SnMg$_{2}$SiN$_{4}$ in I$\bar{4}$, -3% (001) biaxial strain by DFT-r2SCAN -> calculated min. direct gap 2.989 eV
Ga5P4As in R-3m by MACE-MPA-0 (machine-learned potential) -> shear modulus (VRH average) 45.79 GPa, polycrystalline Young's modulus (Hill) 116.6 GPa, stiffness matrix element C11 146.0 GPa, stiffness matrix element C12 54.53 GPa, stiffness matrix element C13 60.30 GPa, stiffness matrix element C33 128.7 GPa
ordered Mo$_{0.25}$W$_{0.75}$Te$_{2}$ in Imm2, +2% (010) biaxial strain by r2SCAN+rVV10 (remark: doubtful) -> directionally averaged hole effective mass (harmonic mean) 1.093 mₑ
C$_{6}$Al$_{2}$Cl$_{10}$N$_{2}$S$_{4}$ in P$\bar{1}$, at a pressure of 0.5 GPa by r2SCAN+D3(BJ) (remark: doubtful) -> m$_{e}$* 1.96 mₑ
BiIn$_{4}$ in P$\bar{3}$m1 by PET-OMAD-S (machine-learned potential) -> elastic Debye temperature θ$_{D}$ 100.4 K
PbSnSeTe in P4/nmm, -1.5% (001) biaxial strain by r2SCAN+rVV10 -> average in-plane stress (σ$_{xx}$ + σ$_{yy}$)/2 (tensile > 0) -2.280 GPa
SnAl$_{2}$GaRhSc$_{3}$Ge in Ima2 by DFT-PBEsol -> calculated VBM–CBM gap 0.0 eV
Al$_{4}$BAs$_{5}$ in I$\bar{4}$m2 by DFT-r2SCAN -> atomic volume 21 Å³ per atom
Si5Ge4Sn in Imm2, -2.4% uniaxial strain along [001] by DFT-HSE06 -> maximum distance from Si to its first-shell neighbors 2.534 angstrom, average strain perpendicular to the loading direction 0.667 %
Li$_{2}$GeTe$_{3}$ in Imm2 by DFT-r2SCAN -> calculated VBM–CBM gap 0.2 eV
KIn3I4 in Cmmm by SevenNet-0 (machine-learned potential) (remark: without LO-TO splitting) -> top zone-centre optical mode 88 cm^-1
BaCsP in F$\bar{4}$3m by DFT-HSE06 (remark: doubtful: two programs disagree under PBEsol) -> index of refraction n for 193 nm light 1.723, extinction coefficient κ (λ = 193 nm) 1.635
Hf3CdC2 in P63/mmc by PET-OMAD-S (machine-learned potential) -> atomic volume 16 Å³ per atom
ZnCu$_{2}$Pt$_{2}$ in R$\bar{3}$m by r2SCAN+rVV10 -> E$_{form}$ -0.1 eV per atom
V5Se2S2 in C2/m, +3.6% biaxial strain in the (001) plane, other dimensions held by r2SCAN+D3(BJ) -> D(E) averaged from about 0.2 eV below to about 0.2 eV above E$_{F}$ 0.723 states/eV per atom
KRbBrI in P4/mmm, -0.8% (110) biaxial strain by DFT-PBEsol -> lowest Γ-point phonon frequency excluding acoustic modes (imaginary reported as negative) 26.54 cm^-1, direction-averaged optical dielectric constant 2.770, isotropically averaged refractive index n(λ → ∞) 1.664
orthorhombic GeS, shear strain of +1.8% between the [100] and [010] directions by r2SCAN+rVV10 -> directionally averaged hole effective mass (harmonic mean) 1.016 mₑ, energy difference ΔE with respect to the unstrained lattice 0.513 meV/atom, shear stress 0.435 GPa; vs experiment: unstrained GeS (orthorhombic layered, Pnma): hole mass = 1.59 m_e (along b, 77 K, ARPES)
LiCdCl3 in C2/m by rev-vdW-DF2 -> m$_{e}$* 0.48 mₑ
SbS in P$\bar{3}$m1, +1% (0001) biaxial strain by r2SCAN+D3(BJ) -> length of lattice vector a 3.992 angstrom, c 22.35 angstrom, ρ 4.968 g/cm3, average nearest-neighbor distance ⟨d$_{NN}$⟩ 2.743 angstrom, shortest S–neighbor distance in the first coordination shell 2.675 angstrom, maximum distance from S to its first-shell neighbors 2.908 angstrom
VCrFe4 in F-43m by DFT-PBEsol (remark: doubtful) -> magnetic moment 0.3 μ_B/atom
Pb$_{2}$P$_{2}$O$_{7}$ in C2/m by DFT (LDA) -> directionally averaged hole effective mass (harmonic mean) 0.799 mₑ
RhKCs$_{2}$Cl$_{6}$ in Fm$\bar{3}$m, lattice parameters set to Cs$_{2}$AgRhCl$_{6}$ values by DFT-PBEsol -> calculated min. direct gap 1.815 eV
Mg2Al in C2/c by DFT-PBEsol -> atomic volume 20 Å³ per atom
Ti$_{2}$HfC in Cmmm by DFT-r2SCAN -> reflectivity at 589 nm 52.46 %, index of refraction n for 589 nm light 2.607, extinction coefficient κ (λ = 589 nm) 2.987, index of refraction n for 193 nm light 1.553, extinction coefficient κ (λ = 193 nm) 2.207